[rev-vdW-DF2] 3R-tantalum disulphide, (0001) biaxial strain, ε = +0.5%: average volume per atom = 19.5 Å^3/atom [expt.: unstrained TaS2 (Fmm2): volume 35.06 Å³/atom (diffraction)]
[DFT (PBEsol)] tetragonal ScRhInAl4 intermetallic (P4/mmm, No. 123): minimum optical phonon frequency ω_min at the Γ point (imaginary modes negative) = 115.2 cm-1
[optB88-vdW] orthorhombic vanadium germanide (V5Ge) (Cmmm, No. 65) (remark: doubtful: the average over energy may be far from the value at the Fermi level itself, and can even change the other way): electronic density of states near the Fermi level (within about 0.2 eV) = 0.939 states/eV per atom
[DD-r2SCANH] β-indium(II) selenide, under uniaxial strain of +2% in the [0001] direction: calculated minimum direct band gap = 1.732 eV [expt.: InSe (P63/mmc): band gap 1.34 eV (as the energy of the lowest free exciton, at 17 K, by optical absorption, on a single crystal)]
[HISS] triclinic C14H16N2Te6 (P-1, No. 2), under 4 GPa pressure: calculated minimum direct band gap = 1.215 eV, hole effective mass (harmonic mean over directions) = 1.192 m0
[GFN1-xTB (tight binding)] monoclinic Si3Ge4 (C2/m, No. 12), under 4 GPa pressure: average volume per atom = 22.3 Å^3/atom
[mBEEF] trigonal scandium yttrium gallium nitride (ScY6GaN8) (P3m1, No. 156): hole effective mass (harmonic mean over directions) = 0.355 m0, median optical excitation energy = 6.081 eV
[DFT-LDA] trigonal ReSnS2Se2 (P-3m1, No. 164): net magnetic moment μ = 0.10 μB per atom
[GLLB-SC] trigonal zirconium(IV) molybdate (P-3m1, No. 164), under uniaxial strain of +2% in the [1-100] direction (remark: doubtful): hole effective mass (harmonic mean over directions) = 4.371 m0
[EAM (force field)] cubic Ni7Mg intermetallic (Fm-3m, No. 225), (001) biaxial strain, ε = +1%: E_strain = 0.744 meV per atom, avg. in-plane stress (+ = tension) = 0.898 GPa
[PET-MAD-S 1.6+D3(BJ) (machine-learned potential)] monoclinic C20H12N4S4 (C2/c, No. 15): E_f = 0.03 eV/atom
[DFT-LDA] CO (Pnma), at 1 GPa: calculated band gap Eg = 4.80 eV
[PET-MAD-S 1.6 (machine-learned potential)] tetragonal barium cadmium fluoride (Ba2CdF6) (I4/mmm, No. 139) (remark: without LO-TO splitting): highest-frequency Γ mode without LO–TO splitting = 458 cm-1
[r2SCAN+D3(BJ)] triclinic C8H7BrO2 (P-1, No. 2), (001) biaxial strain, ε = -2% (remark: doubtful): hole effective mass (harmonic mean over directions) = 2.862 m0
[r2SCAN+D3(BJ)] triclinic C10H7Br2NO3S (P-1, No. 2): E_f = -0.26 eV/atom
[WC] Cu2NiSn (P4/mmm), -1.5% uniaxial strain along [110]: average volume per atom = 13.3 Å^3/atom [expt.: unstrained Cu2NiSn (Fm-3m): volume 13.26 Å³/atom (diffraction)]
[r2SCAN+rVV10] TaW3SSe7 (P3m1), -0.5% uniaxial strain along [11-20]: electronic density of states near the Fermi level (within about 0.4 eV) = 0.199 states/eV per atom
[PET-OMat-S (machine-learned potential)] tetragonal calcium rhodium palladium germanide (CaRhPdGe2) (I-4m2, No. 119): elastic stiffness constant C44 = 40.59 GPa, Poisson's ratio νH in the Hill approximation = 0.338, isotropic aggregate VP = 4.333 km/s, isotropic aggregate VS = 2.143 km/s, Debye temperature derived from elastic moduli = 269.8 K
[optB88-vdW] orthorhombic Au2CuIn intermetallic (Pmmn, No. 59): electronic density of states near the Fermi level (within about 0.2 eV) = 0.304 states/eV per atom
[r2SCAN meta-GGA] Ti6IrBi (Pm-3), at 3 GPa: average volume per atom = 16.6 Å^3/atom
[DFT (PBEsol)] MgCd3S2TeSe (Pm), on the lattice of MgZn3S2TeSe: calculated minimum direct band gap = 0.913 eV
[WC] orthorhombic Mo3Ni5 intermetallic (Pmm2, No. 25): electronic density of states near the Fermi level (within about 0.2 eV) = 1.176 states/eV per atom
[DFT (PBEsol)] rhombohedral platinum silver silicide (Pt3AgSi6) (R-3m, No. 166): electronic density of states near the Fermi level (within about 0.2 eV) = 0.186 states/eV per atom
[r2SCAN-L] orthorhombic strontium manganese oxide (SrMn3O4) (Cmmm, No. 65): electronic density of states near the Fermi level (within about 0.2 eV) = 0.297 states/eV per atom, spin polarisation near the Fermi level = -43.67 %, largest on-site spin moment = 3.884 μB